Calculations on AlGa2P2Sb (space group Cm) (-1% biaxial strain in the (100) plane) with DFT (LDA) yield an elastic strain energy of 2.241 meV per atom and a ⟨σ∥⟩ (tension positive) of -1.646 GPa.

With MACE-MPA-0 (machine-learned potential), we obtain for rhombohedral HgZn3Se2Te2 (space group No. 160) (uniaxial strain ε = -1% along [1-100]) a cell volume per atom of 28.3 Å3/atom.

With DFT-PBEsol, we obtain for monoclinic MgZn3Ge2O8 (space group No. 8) an effective mass of electrons of 0.23 m_e.

Calculations on CaB2C2 (space group Pnnm) with hybrid DFT (HSE06) yield a calculated smallest direct gap of 1.036 eV.

With BLYP, we obtain for orthorhombic Co2HfSi2 (space group No. 69) a cell volume per atom of 13.9 Å3/atom.

Calculations on orthorhombic RbHS (space group No. 63) (biaxially strained by +2% in the (001) plane) with DFT (r2SCAN) (remark: without LO-TO splitting) yield a highest-frequency Γ mode without LO–TO splitting of 2641 1/cm.

With DFT (LDA), we obtain for hexagonal LiAgRuH6 (space group No. 187) a density of states N(E) averaged over approximately EF ± 0.2 eV of 0.309 states/eV per atom.

With DFT (r2SCAN), we obtain for tetragonal TlNaS (space group No. 129) a calculated energy gap of 1.66 eV.

With hybrid DFT (HSE06), we obtain for CdSe (space group R3m) (-2% uniaxial strain along [1-100]) a min. optical phonon freq. at Γ (imag. as negative) of 25.13 1/cm.

Calculations on Lu3ScS4F4 (space group I4mm) with DFT-PBEsol yield a longitudinal sound speed in the polycrystalline material of 5.285 km/s, an aggregate shear-wave velocity VS of 2.922 km/s and a ΘD (elastic) of 396.7 K.

With DFT-PBEsol, we obtain for tetragonal IrPtSn4 (space group No. 123) (biaxially strained by +1.6% in the (001) plane) (remark: without LO-TO splitting) a highest-frequency Γ mode without LO–TO splitting of 190 1/cm.

With DFT-PBEsol, we obtain for CaF2 (space group Pnma) (remark: without LO-TO splitting) a highest-frequency Γ mode without LO–TO splitting of 418 1/cm. Measurements on CaF2 (fluorite, Fm-3m) find a highest zone-centre phonon of 320 cm⁻¹ (Raman spectroscopy).